First-principles data

Within PET-OMAD-S (machine-learned potential), CoPdS₃ (R3c) is found to have an average volume per atom of 15.2 A^3/atom.

Within DFT (PBEsol), TiNiGe (P6̄m2) is found to have an average volume per atom of 13.5 A^3/atom.

Within DFT (r2SCAN), Mo2Co3Al (P63/mmc) is found to have an average volume per atom of 12.2 A^3/atom.

K2NiF4-type Ca2GeO4 (I4/mmm) (+0.5% uniaxial strain along [110]) was studied in hybrid DFT (HSE06), where its average volume per atom equals 11.7 A^3/atom. In experiments on unstrained Ca2GeO4 (Pnma), the volume is 14.46 Å³/atom (295 K, diffraction).

Within vdW-DF2, AsSeCl (P2₁/m) is found to have an average volume per atom of 27.5 A^3/atom.

VMnFeMg (P4₂/mmc) was studied in DFT (r2SCAN) (remark: doubtful), where its average volume per atom equals 14.9 A^3/atom.

HP1-silicon(IV) sulfide was studied in BEEF-vdW, where its average volume per atom equals 25.3 A^3/atom. When SiS2 (I-42d) is measured, the volume is 21.34 Å³/atom (diffraction).

Within DFT (PBEsol), SrAuBi (P-6m2) is found to have an average volume per atom of 29.7 A^3/atom. Experimentally, SrAuBi (P63/mmc) has a volume of 28.80 Å³/atom (diffraction).

Within CHGNet 0.3.0 (machine-learned potential), Cu₃AsS₂Se₂ (Fmm2) ((100)-plane biaxial strain: +2.4%) is found to have an average volume per atom of 20.3 A^3/atom.

VPd₃ (Pm3̄m) ((001)-plane biaxial strain: -1%) was studied in DFT (PBEsol), where its average volume per atom equals 14.1 A^3/atom. In experiments on unstrained VPd3 (I4/mmm), the volume is 14.34 Å³/atom (diffraction).

ScTi₃Si₂ (Fmm2) was studied in PET-OMat-S (machine-learned potential), where its average volume per atom equals 16.6 A^3/atom.

Within PET-MAD-S 1.6 (machine-learned potential), magnesium methanide (Fm3̄m) ((001)-plane biaxial strain: -1.5%) is found to have an average volume per atom of 13.0 A^3/atom.

In₄Al₃P₄As₃ (R3m) was studied in DFT (PBEsol), where its average volume per atom equals 24.3 A^3/atom.

LuAg₇O₁₂ (Im3̄) was studied in DFT (PBEsol), where its average volume per atom equals 11.7 A^3/atom.

Within HSE06+D3, lutetium sesquisulfide (R3̄m) ((0001)-plane biaxial strain: +2%) is found to have an average volume per atom of 26.3 A^3/atom.

Within DFT (PBEsol), NiGeO₂ (P1) (under 6 GPa pressure) is found to have an average volume per atom of 10.1 A^3/atom.